1. barite-type strontium sulfate: SCAN formation energy per atom -2.4 eV/atom; vs experiment: formation enthalpy -345.3 kcal/mol (celestite, 298 K)
2. cubic europium(II) fluoride: r2SCAN+rVV10 formation energy per atom -4.1 eV/atom; vs experiment: formation enthalpy -1188 kJ/mol, or -4.104 eV/atom
3. L12 FePd$_3$: MACE-MPA-0 (a learned potential that was trained on PBE), at its own relaxed structure and not DFT's formation energy per atom -0.1 eV/atom; vs experiment: formation enthalpy -63.99 kJ/mol, or -0.1658 eV/atom (high-temperature direct synthesis calorimetry)
4. spinel mercury chromium selenide: DFT-PBE formation energy per atom -0.5 eV/atom
5. hexagonal Sc$_5$Ge$_3$ (scandium germanide) (P6$_3$/mcm, hexagonal): PBE0 formation energy per atom -0.9 eV/atom
6. tetragonal intermetallic RhSn$_2$ (I4/mcm, tetragonal): r2SCANh formation energy per atom -0.4 eV/atom
7. rock-salt BaO (Fm-3m): optB88-vdW formation energy per atom -2.8 eV/atom; vs experiment: formation enthalpy -558 kJ/mol (298 K)
8. monoclinic BaAl$_4$Se$_7$ (barium aluminum selenide) (Pc, monoclinic): rev-vdW-DF2 formation energy per atom -1.1 eV/atom
9. orthorhombic lithium thiogallate: vdW-DF-cx formation energy per atom -1.1 eV/atom
10. orthorhombic Bi$_2$I$_4$O$_{13}$ (P2$_1$2$_1$2$_1$, orthorhombic): vdW-DF2 formation energy per atom -0.7 eV/atom
11. Heusler Co$_2$MnGe: DFT (LDA) formation energy per atom -0.2 eV/atom; vs experiment: formation enthalpy -127 kJ/mol, or -0.328 eV per atom (give or take 0.031, at 298 K, by direct synthesis calorimetry)
12. 2MC-Sb$_5$O$_7$I: DFT-PBEsol (remark: it relaxed far from the starting structure) formation energy per atom -1.2 eV/atom
13. L12 Pd$_3$Sn (Pm-3m, cubic): r2SCANh formation energy per atom -0.6 eV/atom
14. cubic Li$_2$Pt$_3$B (lithium platinum boride) (P4$_3$32, cubic): r2SCAN+rVV10, corrected for spin-orbit coupling formation energy per atom -0.5 eV/atom
15. B2 TmCd: BLYP formation energy per atom -0.3 eV/atom
16. monoclinic Li$_2$ZnSnSe$_4$ (lithium zinc tin selenide) (Pc, monoclinic): r2SCAN+D4 formation energy per atom -0.9 eV/atom
17. cubic potassium tetracyanocadmate (Fd-3m, cubic): LAK formation energy per atom -0.2 eV/atom
18. tetragonal Tl$_4$PbTe$_3$ (thallium lead telluride) (I4/mcm, tetragonal): optB88-vdW formation energy per atom -0.3 eV/atom
19. niobium tin carbide MAX phase: r2SCAN+rVV10, corrected for spin-orbit coupling formation energy per atom -0.5 eV/atom
20. CsCl-type LuPd: DFT-HSE06 formation energy per atom -1.0 eV/atom
21. Zn2Mo3O8 (P63mc): DFT-r2SCAN formation energy per atom -2.0 eV/atom
22. pyrite-type silicon diarsenide (Pa-3, cubic): DFT (LDA) formation energy per atom 0.0 eV/atom; vs experiment: SiAs2 (Pbam): formation enthalpy -11.1 kJ/mol (298 K, direct synthesis drop calorimetry)
23. hexagonal lanthanum oxysulfide: DFT-PBEsol formation energy per atom -3.2 eV/atom; vs experiment: formation enthalpy -1724 kJ/mol (powder, average of compiled experimental values)
24. scheelite-type NaIO4 (I41/a): revPBE+D3 formation energy per atom -0.6 eV/atom; vs experiment: formation enthalpy -429 kJ/mol (298 K)